Simulation summary

Formula & Symmetry & System & experimental value & Method & Result \\
\hline
Ba$_2$ScTaO$_6$ & P4/mmm & - & - & PBE & lattice constant a 4.127 Å; lattice constant c 8.389 Å \\
ordered Ta$_{0.5}$Nb$_{0.5}$N & Cm & substitutional Mo impurity at the Ta site (Mo$_{\mathrm{Ta}}$) (site 2 of 2), 1 in 8 & - & PBEsol & lattice constant a 10.60 Å; lattice constant b 2.883 Å; lattice constant c 5.767 Å; mean distance from the doped site to its 6 nearest neighbours 2.205 Å; change in volume per atom -0.468 % \\
ScCdAlO4 & R3m & - & - & PBE & lattice constant a 3.315 Å; lattice constant c 26.73 Å; density 4.864 g/cm³; mean distance to the nearest neighbour 1.990 Å; mean distance from Sc to its 6 nearest neighbours 2.156 Å \\
VO$_2$ & - & (100) thin film, about 11 Å thick & - & LDA & lattice constant a 2.722 Å; lattice constant b 4.533 Å; mean distance to the nearest neighbour 1.827 Å; height between the outermost atoms 11.03 Å \\
infinite-layer SrFeO$_2$ & - & - & a = 3.991, c = 3.475 Å (diffraction) & PBE & lattice constant a 3.910 Å; lattice constant c 3.540 Å \\
ScAgGe & P-62m & - & a = 6.865 Å (Guinier powder X-ray diffraction) & r²SCAN & lattice constant a 6.881 Å; lattice constant c 4.033 Å; density 6.791 g/cm³; mean distance to the nearest neighbour 2.703 Å; shortest distance between two atoms 2.611 Å \\
InGaSSe & P$\bar{3}$m1 & - & - & PBE+D3(BJ) & lattice constant a 3.801 Å; lattice constant c 16.11 Å; density 4.868 g/cm³; mean distance to the nearest neighbour 2.512 Å; mean spacing of the layers 8.056 Å \\
Ga$_5$AlAs$_5$Sb & P3m1 & - & - & PBEsol & lattice constant a 4.046 Å; lattice constant c 20.03 Å \\
Ga$_2$NAs & R3m & - & - & PBEsol & lattice constant a 3.576 Å; lattice constant c 18.06 Å; density 5.687 g/cm³; mean distance to the nearest neighbour 2.090 Å; shortest distance between two atoms 1.945 Å \\
ZrMoSe$_4$ & P$\bar{6}$m2 & substitutional P impurity at the Se site (P$_{\mathrm{Se}}$) (next to 3 Zr), 1 in 16 & - & r2SCAN+rVV10 & lattice constant a 3.503 Å; lattice constant c 12.77 Å; mean distance from the doped site to its 3 nearest neighbours 2.531 Å; change in volume per atom -1.611 % \\
Mo3Ir & Pm-3n & Pt substituting for Ir, 12.5% Pt & - & r²SCAN & lattice constant a 4.975 Å; mean distance from the doped site to its 12 nearest neighbours 2.793 Å; change in volume per atom 0.088 % \\
Sn$_2$Si$_3$C$_2$Ge$_3$ & Cm & - & - & PBE & lattice constant a 19.65 Å; lattice constant b 3.733 Å; lattice constant c 5.432 Å; density 4.882 g/cm³; mean distance to the nearest neighbour 2.137 Å; β of the conventional cell 105.8 ° \\
RhAsI & - & sheet & - & PBEsol & lattice constant a 3.776 Å; mean distance to the nearest neighbour 2.538 Å; height between the outermost atoms 2.779 Å; mean distance from Rh to its 3 nearest neighbours 2.407 Å \\
Sn3Si4Ge7 & I-4m2 & - & - & PBE & lattice constant a 4.136 Å; lattice constant c 41.07 Å \\
SbI$_3$ & P$\bar{3}$1m & - & - & PBE+D3(BJ) & lattice constant a 7.372 Å; lattice constant c 6.885 Å \\
InLiO & Cmmm & under -0.8% of biaxial strain in the (110) plane (on the ordered crystal's own axes) & - & LDA & lattice constant a 4.112 Å; lattice constant b 4.181 Å; lattice constant c 4.388 Å \\